Calculated properties

| Formula | Space group | Theory | Remark | Result | experiment |
|---|---|---|---|---|---|
| Cs5P5Se12 | P-4 | GGA-PBE | - | calculated E_g^dir 1.57 eV | optical gap 2.17 eV (approximate, absorption edge) |
| CuSO4 | Pnma | revPBE | it relaxed far from the starting structure | high-frequency dielectric constant ε_∞ 6.59 | - |
| alpha-BiB3O6 | C2 | r2SCAN+D3, Reuss's bound, as under hydrostatic pressure | - | bulk modulus B_0 29 GPa | bulk modulus 38 GPa (high-pressure powder XRD) |
| normal spinel Al2MgO4 | - | HSEsol | the highest of several | zone-centre longitudinal optic mode frequency 869 cm⁻¹ | - |
| wolframite-type NbInO4 | - | GGA-PBEsol | - | calculated band gap 3.23 eV | - |
| Ca3Al2Si3O12 | Ia-3d | r²SCAN | - | bulk modulus B_0 171 GPa | bulk modulus 169 GPa (garnet, 298 K, adiabatic) |
| helvine (Mn4Be3Si3O12S) | - | HSEsol | - | calculated E_g^dir 4.65 eV | - |
| defect chalcopyrite ZnGa2S4 | I-4 | MS2 | - | a-axis lattice constant 5.309 Å; cell parameter along the c axis 10.401 Å | a = 5.274, c = 10.44 Å (thiogallate) |